Computed values

BaHoFe4O7 (space group P1) by r2SCAN+U (remark: 4f levels left out) -> theoretical smallest direct gap 1.69 eV
praseodymium diarsenide (space group P21/c) by DFT-r2SCAN (remark: 4f levels left out) -> theoretical smallest direct gap 0.83 eV
Rb2NiIO6 (space group C2/m) by DFT-HSE06 -> theoretical smallest direct gap 2.78 eV, bandgap calculated with spin–orbit coupling (SOC) 2.72 eV
Ca6N3HI2 (space group P-3m1) by DFT-HSE06 -> theoretical smallest direct gap 3.33 eV, bandgap calculated with spin–orbit coupling (SOC) 2.87 eV, theoretical smallest direct gap including spin–orbit coupling (SOC) 3.31 eV
C20H26N4O6 (space group P-1) by r2SCAN+rVV10 -> theoretical smallest direct gap 3.61 eV
Y2Zr2S7 (space group Imm2) by DFT-HSE06 -> theoretical smallest direct gap 0.74 eV, bandgap calculated with spin–orbit coupling (SOC) 0.58 eV, theoretical smallest direct gap including spin–orbit coupling (SOC) 0.73 eV
NaGdTi2O6 (space group Pmn21) by DFT-HSE06 -> theoretical smallest direct gap 4.06 eV
Fr4P2S6 (space group C2/m) by r2SCAN+rVV10 -> theoretical smallest direct gap 3.06 eV, bandgap calculated with spin–orbit coupling (SOC) 3.01 eV, theoretical smallest direct gap including spin–orbit coupling (SOC) 3.05 eV
C24H46Cl2P2Pt (space group P-1) by DFT-HSE06 -> theoretical smallest direct gap 4.57 eV, bandgap calculated with spin–orbit coupling (SOC) 4.41 eV, theoretical smallest direct gap including spin–orbit coupling (SOC) 4.41 eV
Tl3NpF8 (space group Pm-3m) by DFT-HSE06 -> theoretical smallest direct gap 2.20 eV
Ce2Th2Te7 (space group Cm) by DFT-HSE06 -> theoretical smallest direct gap 0.35 eV
francium peroxide (space group Immm) by DFT-HSE06 -> theoretical smallest direct gap 2.54 eV, bandgap calculated with spin–orbit coupling (SOC) 2.54 eV, theoretical smallest direct gap including spin–orbit coupling (SOC) 2.54 eV
cesium hydrogen selenide (space group P21/m) by DFT-HSE06 -> theoretical smallest direct gap 3.55 eV, bandgap calculated with spin–orbit coupling (SOC) 3.39 eV
C6H8MnO4 (space group C2/c) by DFT-HSE06 -> theoretical smallest direct gap 5.14 eV
Ba3Fe2RhO9 (space group P63mc) by DFT-HSE06 -> theoretical smallest direct gap 1.06 eV
AgAl2O2(AsO4) (space group C2/c) by DFT-HSE06 -> theoretical smallest direct gap 4.04 eV, bandgap calculated with spin–orbit coupling (SOC) 3.94 eV
Cu2ZnO4 (space group Fd-3m) by DFT-HSE06 -> theoretical smallest direct gap 2.13 eV
MgTi2O5 (space group Cmcm) by DFT-HSE06 -> theoretical smallest direct gap 4.56 eV, bandgap calculated with spin–orbit coupling (SOC) 4.52 eV [experimental value: band gap = 3.4 eV (pseudobrookite)]
ordered LiI0.25Br0.25Cl0.5 (space group Pmn21) by DFT-HSE06 -> theoretical smallest direct gap 5.95 eV, bandgap calculated with spin–orbit coupling (SOC) 5.73 eV, theoretical smallest direct gap including spin–orbit coupling (SOC) 5.73 eV
Ba2MgB2S6 (space group R-3m) by DFT-HSE06 -> theoretical smallest direct gap 1.59 eV, bandgap calculated with spin–orbit coupling (SOC) 1.59 eV
Cs3TlCo2F8 (space group P-3m1) by DFT-HSE06 -> theoretical smallest direct gap 5.11 eV, bandgap calculated with spin–orbit coupling (SOC) 5.00 eV
LaCu3Se3 (space group P-31m) by DFT-HSE06 -> theoretical smallest direct gap 2.08 eV, bandgap calculated with spin–orbit coupling (SOC) 1.78 eV
AgCu3O2 (space group R-3m) by DFT-HSE06 -> theoretical smallest direct gap 1.97 eV, bandgap calculated with spin–orbit coupling (SOC) 1.89 eV
Li4Ge5O12 (space group P-1) by DFT-HSE06 -> theoretical smallest direct gap 5.11 eV, bandgap calculated with spin–orbit coupling (SOC) 5.09 eV
K3Hg2CdF9 (space group P-3m1) by DFT-r2SCAN -> theoretical smallest direct gap 2.21 eV, bandgap calculated with spin–orbit coupling (SOC) 1.74 eV
MnTaV2O8 (space group Cmmm) by DFT-HSE06 -> theoretical smallest direct gap 2.20 eV, bandgap calculated with spin–orbit coupling (SOC) 1.98 eV
SrAg2Te2 (space group Pnma) by DFT-HSE06 -> theoretical smallest direct gap 1.44 eV, bandgap calculated with spin–orbit coupling (SOC) 1.28 eV, theoretical smallest direct gap including spin–orbit coupling (SOC) 1.28 eV
Cu2MgCr4S8 (space group R-3m) by DFT-HSE06 -> theoretical smallest direct gap 1.61 eV
Li2SrNiH8 (space group P-3m1) by DFT-HSE06 -> theoretical smallest direct gap 3.03 eV, bandgap calculated with spin–orbit coupling (SOC) 1.35 eV
Sr3SiO (space group Imma) by r2SCAN+rVV10 -> theoretical smallest direct gap 0.35 eV [experimental value: Sr3SiO (Pnma): band gap = 0.84 eV (powder, diffuse reflectance)]
SnSbF5 (space group Cc) by DFT-HSE06 -> theoretical smallest direct gap 5.05 eV, bandgap calculated with spin–orbit coupling (SOC) 4.69 eV, theoretical smallest direct gap including spin–orbit coupling (SOC) 5.00 eV
RuW2Se4 (space group P-1) by DFT-HSE06 -> theoretical smallest direct gap 1.10 eV, bandgap calculated with spin–orbit coupling (SOC) 1.02 eV, theoretical smallest direct gap including spin–orbit coupling (SOC) 1.02 eV